{"formula": "Hf2TaNbC4", "sg": "C2/m", "case": "under +3.38% shear between [010] and [100]", "xc": "GGA-PBE", "density of states within about 0.4 eV of the Fermi energy [states/eV per atom]": 0.294, "strain energy E_s [meV atom⁻¹]": 8.960, "shear stress [GPa]": 7.206}
{"formula": "ordered Sn0.1Si0.4Ge0.5", "sg": "I-4", "xc": "GFN1-xTB (tight binding)", "bulk modulus [GPa]": 76}
{"formula": "CsCl-type ScAg", "xc": "TPSS", "remark": "without LO-TO splitting", "highest phonon wavenumber at q = 0 (without LO–TO splitting) [cm-1]": 171}
{"formula": "α-CoSO4", "observed": "CoSO4 (Pnma): volume 11.45 Å³/atom (diffraction)", "xc": "SevenNet-0 (machine-learned potential)", "mean atomic volume [Å³/atom]": 12}